Computed values

Calculations on Br1 P1 Zn2 (R3m, rhombohedral) with PBE+D3(BJ) yield a volume of 23.3 Å³ per atom. With LDA, we obtain for SnSiGe2 (R3m) (remark: doubtful) a density of states within about 0.2 eV of the Fermi level of 0.056 states/eV per atom. Calculations on Re1 W4 (R-3m, rhombohedral) with LDA (remark: doubtful: it includes the strain energy of another functional's geometry) yield an energy of formation of 0.04 eV per atom. Calculations on Al1 Ga3 N8 Y4 (Pm, monoclinic) with PET-MAD-S 1.6+D3(BJ) (machine-learned potential) yield a volume of 14.7 Å³ per atom. With SCAN, we obtain for Ge3 S1 Sb2 Se2 Te3 (Cm, monoclinic) (remark: doubtful) a hole mass (harmonic mean over directions) of 0.118 m_e. With r2SCAN, we obtain for the neutral point defect Baᵢ in Ba1 F8 Sr3 (Pm-3m, cubic) (24-atom cell) a largest shift of a host atom of 0.317 Å. With PBEsol, we obtain for the (010) C1 Cl1 La1 N2 surface (P2₁/m, monoclinic) (8.0 Å film) a surface energy of 0.67 J/m². Calculations on the (10-11) surface of BeF2 (P6222) (10.0 Å film) with r2SCAN yield a mean distance to the nearest neighbour of 1.501 Å, a distance between the film's outermost nuclei of 8.358 Å and a shortest distance between two atoms of 1.426 Å. With PBE, we obtain for Cd substituting for Ag in NaAg2 (P6/mmm) (1 in 18) a density of states within about 0.4 eV of the Fermi level of 0.263 states/eV per atom. With HSEsol, we obtain for the point defect Cd_{Al} in Al1 In2 Sb3 (P3m1, trigonal) (1 in 4) (remark: doubtful) a net spin moment of the cell of 0.000 μB and a largest spin moment on one atom of 0.000 μB. Calculations on the (11-20) Al2 O3 surface (R-3, rhombohedral) (7.2 Å film) with r²SCAN+D4 yield a calculated smallest direct gap of 4.284 eV. As measured, bulk Al2 O3 (sapphire, R-3c) has a band gap of 9.0 eV (300 K). Calculations on 2H-WTe₂ with rVV10 (remark: doubtful) yield a hole mass (harmonic mean over directions) of 0.491 m_e. With PBE+D3(BJ), we obtain for Mo1 Nb1 S4 (C2/m, monoclinic) a mean spacing of the layers of 5.934 Å. Calculations on a 2D sheet of Fe1 S1 (P4/nmm, tetragonal) (3 layers) with PBE+D3(BJ) (remark: doubtful) yield a mean distance to the nearest neighbour of 2.160 Å, a height between the outermost atoms of 12.30 Å and a mean spacing of the layers of 4.925 Å. With PW91, we obtain for Sb substituting for Si in beta-Si3N4 (P63/m) (1 in 12) a calculated widest gap near the Fermi level of 1.856 eV and a calculated gap between filled and empty levels of 0.000 eV. In the lab, undoped Si3N4 (amorphous) shows a band gap of 5.0 eV (298 K). Calculations on the (001) Mg2 O3 Zn1 surface (Immm, orthorhombic) (13.6 Å film) with HSE06 yield an electron affinity of 2.40 eV. Calculations on K2Ga3 (I4/mmm) with r2SCAN yield a lattice constant a of 6.100 Å and a lattice constant c of 14.68 Å. Measurements on it find a = 6.138, c = 14.815 Å (X-ray diffraction). Calculations on the (100) Ge1 Hf2 Si3 surface (C2, monoclinic) (8.8 Å film) with PBEsol yield a surface energy of 1.89 J/m². Calculations on the (11-20) surface of NiCu2Al4 (R3m) (6.9 Å film) with MACE-MPA-0 (machine-learned potential) yield a surface energy of 1.15 J/m². With PBEsol, we obtain for the (010) Ge1 O4 Si1 surface (Cmmm, orthorhombic) (15.3 Å film) a surface energy of 1.19 J/m². Calculations on the (11-20) Ag1 Co1 O2 surface (R-3m, rhombohedral) (7.1 Å film) with r2SCAN yield an ionization potential of 4.71 eV. Calculations on the (110) Cs1 K1 S1 surface (F-43m, cubic) (13.7 Å film) with PBE+D3(BJ) (remark: doubtful: it includes the strain energy of another functional's geometry) yield a surface energy of 0.28 J/m². Calculations on sinoite (Si₂N₂O) with PBEsol yield a calculated band gap of 4.85 eV. Calculations on a 2D sheet of S2 Se2 Sn1 Ta1 (P2/m, monoclinic) (1 layer) with PBE+D3(BJ) yield an energy of formation of -0.57 eV per atom. With PBE, we obtain for the (100) surface of HfCoNiSi2 (I-4m2) (5.6 Å film) a mean distance to the nearest neighbour of 2.334 Å, a distance between the film's outermost nuclei of 4.202 Å and a shortest distance between two atoms of 2.188 Å. With HSE03, we obtain for the (11-20) In1 O3 Sc1 surface (R3c, rhombohedral) (8.1 Å film) an electron affinity of 4.12 eV. Calculations on a (11-20) film of NbN (about 7 Å thick, with V for the outermost Nb) with PBEsol (remark: doubtful) yield a density of states within about 0.2 eV of the Fermi level of 0.388 states/eV per atom and a largest spin moment on one atom of 0.951 μB. With SCAN, we obtain for the (100) Hf1 N2 Ti1 surface (P4/nmm, tetragonal) (7.8 Å film) a work function of 3.58 eV. With PBEsol, we obtain for a film, in (110) orientation, of Cu1 Ga2 (about 10 Å thick) a density of states within about 0.2 eV of the Fermi level of 0.329 states/eV per atom. With PBE+D3(BJ), we obtain for a neutral S vacancy (site 3 of 4) in 8H-ZnS (P63mc) (48-atom cell, Zn-rich) (remark: doubtful: it includes the strain energy of another functional's geometry) a defect formation energy of 1.85 eV. Calculations on the (100) B1 La1 N1 Ni1 surface (P4/nmm, tetragonal) (7.5 Å film) with r2SCAN yield a density of states within about 0.2 eV of the Fermi level of 0.474 states/eV per atom. With rigid-ion Morse (force field), we obtain for the (0001) ilmenite-type ZnTiO₃ surface (18.8 Å film) a surface energy of 0.98 J/m².